{"formula": "cubic perovskite BaO3Sn", "xc": "DFT-PBEsol", "average volume per atom [A^3/atom]": 14.1, "expt.": "volume = 13.87 Å³/atom (diffraction)"}
{"formula": "Cd2Cl6Zn", "sg": "P-3m1", "case": "+3% strain applied along the [11-20] axis", "xc": "PBE+D3(BJ)", "average volume per atom [A^3/atom]": 24.1}
{"formula": "2H-VSe2", "sg": "P63/mmc", "xc": "PBE+D3(BJ)", "average volume per atom [A^3/atom]": 19.2}
{"formula": "HfO8Sn3", "sg": "Pmmm", "xc": "DFT-PBE", "average volume per atom [A^3/atom]": 12.9}
{"formula": "Ga3InS2Se2", "sg": "P3m1", "xc": "PBE+D3(BJ)", "average volume per atom [A^3/atom]": 24.2}
{"formula": "Cu", "sg": "Im-3m", "xc": "EAM (force field)", "average volume per atom [A^3/atom]": 12.2, "expt.": "Cu (Fm-3m): volume = 11.81 Å³/atom (diffraction)"}
{"formula": "CZn2", "sg": "Pnnm", "xc": "PET-MAD-S 1.6 (machine-learned potential)", "average volume per atom [A^3/atom]": 12.4}
{"formula": "Ni2In3", "sg": "P-3m1", "case": "at 6 GPa", "xc": "DFT-PBEsol", "average volume per atom [A^3/atom]": 16.5, "expt.": "Ni2In3 (P-3m1) at ambient pressure: volume = 17.65 Å³/atom (diffraction)"}
{"formula": "BeO", "sg": "P42/mnm", "case": "+2% biaxial strain in the (001) plane", "xc": "DFT-PBE", "average volume per atom [A^3/atom]": 7.5, "expt.": "unstrained BeO (P42/mnm): volume = 6.97 Å³/atom (diffraction)"}
{"formula": "GdPtSb", "sg": "F-43m", "xc": "CHGNet 0.3.0 (machine-learned potential)", "average volume per atom [A^3/atom]": 24.6}
{"formula": "Pt3Se4Te2", "sg": "C2/m", "case": "at 1.5 gigapascals", "xc": "PET-MAD-S 1.6 (machine-learned potential)", "average volume per atom [A^3/atom]": 22.6}
{"formula": "InLi2Mg", "sg": "Fm-3m", "xc": "PET-OMat-S (machine-learned potential)", "average volume per atom [A^3/atom]": 18.8}
{"formula": "As5Ga2In3", "sg": "R3m", "xc": "DFT (r2SCAN)", "average volume per atom [A^3/atom]": 26.2}
{"formula": "Si2TiZr", "sg": "Pmmm", "case": "at 9 gigapascals", "xc": "DFT-PBE", "average volume per atom [A^3/atom]": 15.3}
{"formula": "anyuiite (AuPb2)", "xc": "PBE+D3(BJ)", "average volume per atom [A^3/atom]": 25.6, "expt.": "volume = 25.13 Å³/atom (diffraction)"}
{"formula": "Sb2STe2", "sg": "R3m", "case": "+0.75% biaxial strain in the (0001) plane", "xc": "SevenNet-0+D3(BJ) (machine-learned potential)", "average volume per atom [A^3/atom]": 28.9}
{"formula": "Sr3HfTi2O9", "sg": "P4/mmm", "case": "at 5 GPa", "xc": "MACE-MPA-0 (machine-learned potential)", "average volume per atom [A^3/atom]": 12.6}
{"formula": "TiWO5", "sg": "Pmn21", "case": "-0.5% biaxial strain in the (001) plane", "xc": "DFT-PBEsol", "average volume per atom [A^3/atom]": 13.0}
{"formula": "N2TaW", "sg": "Pmm2", "case": "+1.5% equibiaxial strain in (100)", "xc": "PET-OMat-S (machine-learned potential)", "average volume per atom [A^3/atom]": 10.9}
{"formula": "Pt2Si", "sg": "P-62m", "case": "at 5 GPa", "xc": "DFT-PBEsol", "average volume per atom [A^3/atom]": 14.1, "expt.": "Pt2Si (I4/mmm) at ambient pressure: volume = 15.49 Å³/atom (diffraction)"}
{"formula": "Al7CoTi4", "sg": "Imm2", "case": "-4.5% equibiaxial strain in (001)", "xc": "DFT-PBE", "average volume per atom [A^3/atom]": 14.4}
{"formula": "Pb2SeTe", "sg": "P4mm", "case": "-0.5% strain applied along the [001] axis", "xc": "DFT (r2SCAN)", "average volume per atom [A^3/atom]": 32.6}
{"formula": "Co2Ni2RuSi10", "sg": "R3m", "case": "+1.2% equibiaxial strain in (0001)", "xc": "PET-OMat-S (machine-learned potential)", "average volume per atom [A^3/atom]": 13.6}
{"formula": "Co3Ir", "sg": "Cmmm", "case": "+3% equibiaxial strain in (001)", "xc": "DFT-PBEsol", "average volume per atom [A^3/atom]": 12.0}
{"formula": "Na2NbO6Ta", "sg": "Fm-3m", "case": "+2% strain applied along the [110] axis", "xc": "DFT-PBEsol", "average volume per atom [A^3/atom]": 12.4}
{"formula": "O3Sc2", "sg": "R-3c", "xc": "DFT-PBEsol", "average volume per atom [A^3/atom]": 11.6, "expt.": "O3Sc2 (Ia-3): volume = 11.89 Å³/atom (296 K, diffraction)"}
{"formula": "As3F3Ni2Ti2", "sg": "R3", "xc": "DFT-PBE", "average volume per atom [A^3/atom]": 19.6}
{"formula": "CaMg2AsBi", "sg": "P3m1", "xc": "PET-OMAD-S (machine-learned potential)", "average volume per atom [A^3/atom]": 26.1}
{"formula": "Cl6K2W", "sg": "Fm-3m", "xc": "revPBE+SOC", "average volume per atom [A^3/atom]": 31.5}
{"formula": "Cd7S5Se2", "sg": "R3m", "case": "+2% strain applied along the [1-100] axis", "xc": "DFT-PBEsol", "average volume per atom [A^3/atom]": 25.9}
{"formula": "Al3BN6Sc2", "sg": "Cm", "xc": "PET-OMat-S (machine-learned potential)", "average volume per atom [A^3/atom]": 10.9}
{"formula": "rock-salt LaSb", "sg": "Fm-3m", "xc": "DFT-PBE", "average volume per atom [A^3/atom]": 35.1, "expt.": "volume = 33.93 Å³/atom (diffraction)"}